Calculated properties

- orthorhombic NbTa (#65): RPBE volume 19 A^3/atom
- CGeSi (Imma): DFT-r2SCAN (remark: doubtful: it includes the strain energy of another functional's geometry) formation energy from the elements 0.7 eV atom⁻¹
- tetragonal BiAlO<sub>3</sub> (#140), on the lattice of YAlO3: DFT-PBE average nearest-neighbour interatomic distance 1.985 Å, Bi-site bond length averaged over the 8 nearest neighbours 2.526 Å
- In4TeSeS2, sheet, -2% uniaxial strain in its plane, at right angles to a shortest lattice vector: HSE06@PBE (remark: doubtful) conduction band minimum below the vacuum level 4.2 eV
- orthorhombic Ge<sub>3</sub>SSe<sub>2</sub> (#71): rev-vdW-DF2 minimum optical phonon frequency ω<sub>min</sub> at the Γ point (imaginary modes negative) -111.6 cm^-1
- rhombohedral MgZnO<sub>2</sub> (#166): DFT-r2SCAN (remark: doubtful: it includes the strain energy of another functional's geometry) formation energy from the elements -2.3 eV atom⁻¹
- Al2PAs (R3m), +2.4% biaxial strain in the (0001) plane: GFN1-xTB (tight binding) strain energy 10.53 meV per atom, average in-plane normal stress (+ tensile, − compressive) 3.140 GPa
- monoclinic NaVW<sub>2</sub>O<sub>8</sub> (#13): PBE+U formation energy from the elements -2.3 eV atom⁻¹
- tetragonal In<sub>3</sub>GaTe<sub>4</sub> (#97), +3% biaxial strain in the (110) plane: DFT (LDA) volume 30 A^3/atom
- indium monosulfide, freestanding sheet, +1.5% uniaxial strain in its plane, at right angles to a shortest lattice vector, other dimensions held: PBE+SOC valence band maximum below the vacuum level 6.2 eV
- orthorhombic hafnium silicate (#65), -1% biaxial strain in the (001) plane: PET-OMAD-S (machine-learned potential) (remark: without LO-TO splitting) highest phonon wavenumber at q = 0 (without LO–TO splitting) 870 cm^-1 [lab value: unstrained HfSiO4 (I41/amd): highest zone-centre phonon = 1022 cm⁻¹ (powder, Raman spectroscopy)]
- NdLaBr<sub>4</sub>, freestanding sheet, +6% biaxial strain in its plane: PET-OMat-S (machine-learned potential) strain energy 63.13 meV per atom, average in-plane stress (tensile positive) 3.275 N/m
- YCo5 (P6/mmm), -1% biaxial strain in the (0001) plane: DFT-PBEsol out-of-plane strain normal to (0001) 0.789 %
- rhombohedral NaKTaNbO<sub>6</sub> (#146): DFT (LDA) (remark: without LO-TO splitting) highest phonon wavenumber at q = 0 (without LO–TO splitting) 943 cm^-1
- monoclinic Mg<sub>2</sub>Cr<sub>2</sub>Nb<sub>2</sub>O<sub>9</sub> (#5): PBE+U formation energy from the elements -2.8 eV atom⁻¹
- tetrataenite (NiFe), -0.5% biaxial strain in the (001) plane: DFT-PBEsol volume 11 A^3/atom [lab value: unstrained NiFe (P4/mmm): volume = 11.49 Å³/atom (diffraction)]